DFT results

Measurements on ZnIn2Se4 (I-4) find a volume of 26.60 Å³/atom (diffraction). PBE+D3(BJ) predicts that ZnIn₂Se₄ in Fmm2 has a volume of 27.1 Å³ per atom.
DFT (PBEsol) predicts that AlVAs2Br2 in I-4m2 (+2% biaxial strain in the (001) plane) (remark: doubtful) has a strain normal to the (001) plane of -1.184 %.
DFT (PBEsol) gives MoV₃Se₈ in C2/m (biaxially strained by -0.8% in the (001) plane) a density of states within about 0.4 eV of the Fermi level of 0.611 states/eV per atom, a spin polarisation near the Fermi level of 2.05 %, a largest spin moment on one atom of 1.092 μB, an energy relative to the unstrained cell of 1.490 meV/atom and a mean in-plane stress, positive in tension of -1.466 GPa.
PET-OMat-S (machine-learned potential) gives hcp La in P6₃/mmc (biaxially strained by +1% in the (0001) plane) an energy relative to the unstrained cell of 0.822 meV/atom and a mean in-plane stress, positive in tension of 0.335 GPa.
DFT (PBE) predicts that GaAlO₃ in I4/mcm has a density of 4.926 g/cm³, a mean distance to the nearest neighbour of 1.902 Å, a lattice constant a of 5.356 Å, a lattice constant c of 6.800 Å and a mean distance from the Ga site to its 8 nearest neighbours of 2.386 Å.
PET-OMAD-S (machine-learned potential) predicts that In2Ga5AlP8 in P3m1 has a lowest optical phonon at the zone centre (negative if imaginary) of 31.95 cm⁻¹.
DFT (PBE) predicts that YTi3N4 in Pm-3m has a formation energy of -1.51 eV per atom.
r2SCAN meta-GGA predicts that Mg3Cu3S5Se in P3m1 has a volume of 20.5 Å³ per atom.
LAK gives PtSb in P6₃/mmc (hexagonal wurtzite as starting point) (remark: doubtful) a density of states within about 0.2 eV of the Fermi level of 0.621 states/eV per atom and a mean Fermi velocity of 7.221 10⁵ m/s.
PET-MAD-S 1.6 (machine-learned potential) predicts that Hf₃Ta₂NbC₆ in C2/m has a volume of 11.7 Å³ per atom.
DFT (PBE) predicts that Ga5AlSb6 in C222 (-3% biaxial strain in the (001) plane) (remark: doubtful: the gap is so narrow that the bands may be crossed or inverted) has a theoretical smallest direct gap of 0.053 eV.
Experimentally, CuCl (F-43m) has a highest zone-centre phonon of 166 cm⁻¹ (4.2 K, inelastic neutron scattering). GFN1-xTB (tight binding) gives wurtzite CuCl in P6₃mc (remark: without LO-TO splitting) a highest zone-center phonon of 255 cm⁻¹.
r2SCAN+D3(BJ) predicts that an ultrathin sheet of GeP has an electron affinity of 3.86 eV.
DFT-LDA gives InBNSb in P3m1 a volume of 16.6 Å³ per atom.
SevenNet-l3i5 (machine-learned potential) gives Ti3Cr3Al2C4 in P-3m1 a formation energy of -0.47 eV per atom.
GFN1-xTB (tight binding) gives GaB5N4P2 in Cm a volume of 12.6 Å³ per atom.